Calculated properties

Formula; Space group; System; measured; Method; Remark; Result
cubic SrTiO3; Pm-3m; -; band gap 3.2 eV (bulk); HSE03; -; calculated E_gap 2.92 eV
trigonal N6 Nb3 Ti2 W1; #156; -; -; SevenNet-l3i5 (machine-learned potential); -; volume 10.5 Å³/atom
AlB2-type titanium diboride; -; -; -; LDA; -; near-Fermi-level density of states (DOS, window half-width ≈ 0.2 eV) 0.142 states/eV per atom
tetragonal CsAuBr3 perovskite; #139; -; -; PBE; -; volume 37.3 Å³/atom
trigonal Al1 Ga1 N2; #156; biaxially strained by -1.5% in the (11-20) plane; -; PBE; -; "harmonic average of the effective mass of holes over crystal directions 0.705 mₑ; E(ε) − E(0) 6.151 meV/atom; mean in-plane stress (negative in compression) -5.803 GPa"
orthorhombic Co1 Hf2 Ni2 Si4; #44; at p = 2.5 GPa; -; SCAN; -; volume 14.8 Å³/atom
D022 titanium trialuminide; #139; -0.8% uniaxial deformation along [110]; -; EAM (force field); doubtful: it relaxed to a cell whose proportions differ from the given one's by over 8%; volume 17.0 Å³/atom
monoclinic Ag7 Cu3 Pd2 Sn4; #6; -; -; PET-OMat-S (machine-learned potential); -; frequency of the lowest Γ-point optical mode (negative values denote imaginary frequencies) 31.05 cm^-1
tetragonal Co2 Mo2 Ni1; #139; biaxially strained by +1.5% in the (110) plane; -; PBEsol; -; out-of-plane strain normal to (110) -2.241 %
ilmenite zinc metastannate; -; biaxially strained by +1.5% in the (0001) plane; unstrained ZnSnO3 (R-3): optical gap 3.7 eV (at an unstated temperature, by optical absorption); HSE06@PBE; -; calculated lowest direct bandgap 3.203 eV
hexagonal Hf1 N2 Ti1; #187; -; -; PET-OMAD-S (machine-learned potential); -; volume 10.3 Å³/atom
Nb1 S2 Te2 Zr1; -; two-dimensional (2D) nanosheet; -; LDA; -; calculated E_gap 0.00 eV
orthorhombic Mo1 O8 Ti2 Zr1; #21; -; -; PW91; -; "near-Fermi-level density of states (DOS, window half-width ≈ 0.4 eV) 0.358 states/eV per atom; degree of spin polarisation around EF 76.11 %; highest spin moment of any atom 1.066 Bohr magnetons"
TiPdSi2; Pmc21; -1% biaxial strain in the (100) plane; -; PBEsol; -; "lattice parameter a 3.775 Å; unit-cell parameter b 4.718 Å; c-axis length 6.476 Å; theoretical density 6.059 g/cm³; nearest-neighbor distance averaged over all atoms 2.431 Å; shortest Pd–X distance (X in the first shell) 2.427 Å"
rhombohedral lithium bismuthate; #161; -; -; PBEsol; -; "theoretical density 7.531 g/cm³; nearest-neighbor distance averaged over all atoms 2.027 Å; lattice parameter a 5.324 Å; c-axis length 14.23 Å; average Bi-site bond length (6 nearest neighbors) 2.126 Å"
tetragonal Cu1 Ta2; #123; -; -; PW91; -; ΘD (elastic) 253.5 K
rhombohedral zinc silicon nitride; #166; +3.6% shear, axes [0001] and [11-20]; -; r2SCAN; -; calculated lowest direct bandgap 2.981 eV
tetragonal N5 Sc4 Y1; #87; +2% biaxial strain in (110), no Poisson relaxation; -; PBEsol; -; "nearest-neighbor distance averaged over all atoms 2.228 Å; shortest Sc–X distance (X in the first shell) 2.198 Å; distance from scandium to the furthest atom in its first coordination sphere 2.340 Å"
orthorhombic potassium bismuth sulfide; #74; -; KBiS2 (R-3m): volume 27.18 Å³/atom (293 K, diffraction); PBEsol; -; volume 25.6 Å³/atom
rhombohedral gallium oxide; #148; -; Ga2O3 (beta, monoclinic, C2/m): band gap 4.6 eV (powder, 300 K, diffuse reflectance); PBE; -; calculated E_gap 2.23 eV
In4PAs2Sb; Amm2; -; -; SevenNet-l3i5+D3(BJ) (machine-learned potential); without LO-TO splitting; top zone-centre optical mode 298 cm^-1
rhombohedral Al8 As5 P3; #160; biaxially strained by +2% in the (0001) plane; -; GFN1-xTB (tight binding); -; "E(ε) − E(0) 7.127 meV/atom; mean in-plane stress (negative in compression) 2.566 GPa"
rhombohedral C5 Ti8; #166; -; -; PBE; -; near-Fermi-level density of states (DOS, window half-width ≈ 0.4 eV) 0.504 states/eV per atom
rhombohedral Co1 Cu5 Sn6; #148; biaxially strained by -3% in the (0001) plane; -; AM05; -; near-Fermi-level density of states (DOS, window half-width ≈ 0.4 eV) 0.407 states/eV per atom